Simulation summary

We ran DD-r²SCANH on orthorhombic GeS2 (Fdd2) and found that its calculated largest energy gap near the Fermi level is 4.490 eV and its calculated gap between the highest occupied and lowest unoccupied levels is 4.490 eV. Experimentally, GeS2 (amorphous) has an optical gap of 3.2 eV (298 K, approximate). We ran HISS on monoclinic ordered Mg0.25Cd0.375Zn0.375S (Pm) and found that its calculated largest energy gap near the Fermi level is 3.341 eV and its calculated gap between the highest occupied and lowest unoccupied levels is 3.341 eV. We ran DFT-PBEsol on a Ca atom occupying a Na lattice site (Ca_Na) (site 1 of 2) in tetragonal Na3TaS4 (I-42m) (1 in every 15 substituted) (remark: doubtful: the moment doesn't fit the electron count, so bands are partly filled on this k-mesh) and found that its calculated largest energy gap near the Fermi level is 2.745 eV and its calculated gap between the highest occupied and lowest unoccupied levels is 0.000 eV. We ran M06-SX on a P atom occupying a Te lattice site (P_Te) (2-fold site) in monoclinic Al5Sb3Te3 (Pm) (1 in every 9 substituted) and found that its calculated largest energy gap near the Fermi level is 1.265 eV, its calculated gap between the highest occupied and lowest unoccupied levels is 1.265 eV, its cell spin magnetic moment is 1 μB and its largest atomic spin magnetic moment is 0.329 μB. When a neutral Sb-on-As antisite defect (Sb_As) (site 1 of 6) in rhombohedral GaAl6As6Sb (R3m) (42 atoms per supercell) is calculated with PBEsol+D3, the calculated largest energy gap near the Fermi level is 0.463 eV and the calculated gap between the highest occupied and lowest unoccupied levels is 0.463 eV. We ran DFT-PBEsol on a neutral Y vacancy defect (Vac_Y) in monoclinic YScGa2N4 (P2/m) (32 atoms per supercell) (remark: doubtful: the moment doesn't fit the electron count, so bands are partly filled on this k-mesh) and found that its calculated largest energy gap near the Fermi level is 1.504 eV and its calculated gap between the highest occupied and lowest unoccupied levels is 0.000 eV. We ran r²SCAN0 on AcZn2VN4 (I-42m) and found that its calculated largest energy gap near the Fermi level is 3.377 eV and its calculated gap between the highest occupied and lowest unoccupied levels is 3.377 eV. When P substituting for S (site 1 of 5) in Cs2Ba3Cu2Sb2S10 (P-1) (1 in 20) is calculated with DD-r²SCANH (remark: doubtful), the calculated largest energy gap near the Fermi level is 1.678 eV. We ran optB88-vdW on Al substituting for Li (site 1 of 3) in Li7TaO6 (R3) (1 in 14) and found that its calculated largest energy gap near the Fermi level is 3.666 eV and its calculated gap between the highest occupied and lowest unoccupied levels is 0.000 eV. We ran DFT-HSE06 on As substituting for S (6-fold site) in AgBi2S3F (P21/m) (1 in 12) and found that its calculated largest energy gap near the Fermi level is 0.882 eV and its calculated gap between the highest occupied and lowest unoccupied levels is 0.000 eV. When Cl substituting for N (site 1 of 2) in orthorhombic BeSiN2 (Pna21) (3.12% Cl) is calculated with SCAN+rVV10, the calculated largest energy gap near the Fermi level is 3.271 eV and the calculated gap between the highest occupied and lowest unoccupied levels is 2.178 eV. When a Cd atom occupying a Lu lattice site (Cd_Lu) in fergusonite LuNbO4 (1 in every 4 substituted) is calculated with DD-RSH-CAM, the calculated largest energy gap near the Fermi level is 4.418 eV, the calculated gap between the highest occupied and lowest unoccupied levels is 1.366 eV, the cell spin magnetic moment is 1 μB and the largest atomic spin magnetic moment is 0.439 μB. We ran DFT-HSE06 on an Au atom occupying a Nb lattice site (Au_Nb) in monoclinic LaNbO4 (1 in every 4 substituted) and found that its calculated largest energy gap near the Fermi level is 3.103 eV and its calculated gap between the highest occupied and lowest unoccupied levels is 3.103 eV. Experimentally, undoped LaNbO4 (monoclinic fergusonite, C2/c) has a band gap of 4.35 eV (powder, UV-vis diffuse reflectance). We ran HISS on ScIn2AlN4 (Amm2) and found that its calculated largest energy gap near the Fermi level is 3.014 eV and its calculated gap between the highest occupied and lowest unoccupied levels is 3.014 eV. We ran DD-r²SCANH on a neutral C vacancy (site 2 of 6) in TiSi2C3 (Cm) (48-atom cell) and found that its calculated largest energy gap near the Fermi level is 0.951 eV, its calculated gap between the highest occupied and lowest unoccupied levels is 0.951 eV, its cell spin magnetic moment is 2 μB and its largest atomic spin magnetic moment is 0.538 μB. We ran DFT-PBEsol on CsMnF4 (P4/n) and found that its calculated largest energy gap near the Fermi level is 1.054 eV and its calculated gap between the highest occupied and lowest unoccupied levels is 1.054 eV. When orthorhombic ordered Sn0.1Si0.4Ge0.5 (Imm2) is calculated with DFT (LDA), the calculated largest energy gap near the Fermi level is 0.302 eV and the calculated gap between the highest occupied and lowest unoccupied levels is 0.302 eV. When a S atom occupying a Se lattice site (S_Se) (site 2 of 3) in orthorhombic ordered W0.5Mo0.5Se1.5Te0.5 (Pmm2) (1 in every 12 substituted) is calculated with rVV10, the calculated largest energy gap near the Fermi level is 0.594 eV and the calculated gap between the highest occupied and lowest unoccupied levels is 0.594 eV. When an Al atom occupying a Sn lattice site (Al_Sn) (site 4 of 4) in triclinic ordered Sn0.8Ge0.2S0.8Se1.2 (P1) (1 in every 8 substituted) is calculated with r²SCAN+D3(BJ)+SOC, the calculated largest energy gap near the Fermi level is 0.597 eV and the calculated gap between the highest occupied and lowest unoccupied levels is 0.000 eV. When trigonal Ge5Si (P31m) is calculated with DFT-r2SCAN, the calculated largest energy gap near the Fermi level is 0.306 eV and the calculated gap between the highest occupied and lowest unoccupied levels is 0.306 eV. When a neutral Pb interstitial (Pb_i) in orthorhombic Ba3Ti2PbO9 (Amm2) (30 atoms per supercell) is calculated with HISS (remark: doubtful: the moment doesn't fit the electron count, so bands are partly filled on this k-mesh), the calculated largest energy gap near the Fermi level is 0.254 eV, the calculated gap between the highest occupied and lowest unoccupied levels is 0.000 eV, the cell spin magnetic moment is 1 μB and the largest atomic spin magnetic moment is 0.162 μB. We ran DFT-HSE06 on Zr substituting for Hf in a sheet of HfS2 (1 in 16) and found that its calculated largest energy gap near the Fermi level is 1.889 eV and its calculated gap between the highest occupied and lowest unoccupied levels is 1.889 eV. When a neutral N vacancy (next to 3 Ca and 3 Sn) in Ca4Sn3GeN8 (R-3m) (32-atom cell) is calculated with DFT-PBEsol, the calculated largest energy gap near the Fermi level is 0.701 eV and the calculated gap between the highest occupied and lowest unoccupied levels is 0.000 eV. When triclinic ZnMnSiO5 (P-1) is calculated with DFT-HSE06 (remark: not the ground state), the calculated largest energy gap near the Fermi level is 3.032 eV, the calculated gap between the highest occupied and lowest unoccupied levels is 3.032 eV and the largest atomic spin magnetic moment is 2.758 μB. We ran DFT-HSE06 on a neutral Pb vacancy defect (Vac_Pb) in tetragonal Sr4PbO5 (I4) (40 atoms per supercell) and found that its calculated largest energy gap near the Fermi level is 2.138 eV and its calculated gap between the highest occupied and lowest unoccupied levels is 2.138 eV. When an As atom occupying a Sb lattice site (As_Sb) in orthorhombic Mg2InSbN4 (Pmn21) (1 in every 4 substituted) is calculated with DFT-HSE06, the calculated largest energy gap near the Fermi level is 2.442 eV and the calculated gap between the highest occupied and lowest unoccupied levels is 2.442 eV. When a Bi atom occupying a Se lattice site (Bi_Se) in zinc-blende MgSe (F-43m) (1 in every 27 substituted) is calculated with DFT (LDA), the calculated largest energy gap near the Fermi level is 1.185 eV and the calculated gap between the highest occupied and lowest unoccupied levels is 0.000 eV. As measured, undoped MgSe (zinc blende, F-43m) has a band gap of 4.05 eV (300 K). When hexagonal RbBrF2 (P63/mmc) is calculated with DFT-HSE06, the calculated largest energy gap near the Fermi level is 4.596 eV and the calculated gap between the highest occupied and lowest unoccupied levels is 4.596 eV. We ran DFT-HSE06 on Rh substituting for Ge (site 1 of 3) in CaGe2O5 (P-1) (1 in 8) and found that its calculated largest energy gap near the Fermi level is 2.216 eV, its calculated gap between the highest occupied and lowest unoccupied levels is 2.216 eV, its cell spin magnetic moment is 1 μB and its largest atomic spin magnetic moment is 0.529 μB. We ran DFT (LDA) on rhombohedral ordered In0.75Ga0.25N (R-3m) and found that its calculated largest energy gap near the Fermi level is 0.241 eV and its calculated gap between the highest occupied and lowest unoccupied levels is 0.241 eV. When a Rh atom occupying a Sn lattice site (Rh_Sn) in cubic La2Sn2O7 (Fd-3m) (1 in every 8 substituted) is calculated with MS1 (remark: doubtful), the calculated largest energy gap near the Fermi level is 1.867 eV. In experiments on undoped La2Sn2O7 (cubic, Fd-3m), the optical gap is 3.93 eV (hydrothermal powder, 13 nm crystallites, from absorption edge, UV-vis diffuse reflectance). When a neutral F interstitial (F_i) in trigonal InMnGaF6 (P312) (27 atoms per supercell) is calculated with DFT-HSE06, the calculated largest energy gap near the Fermi level is 4.334 eV, the calculated gap between the highest occupied and lowest unoccupied levels is 0.088 eV, the cell spin magnetic moment is 14 μB and the largest atomic spin magnetic moment is 4.392 μB.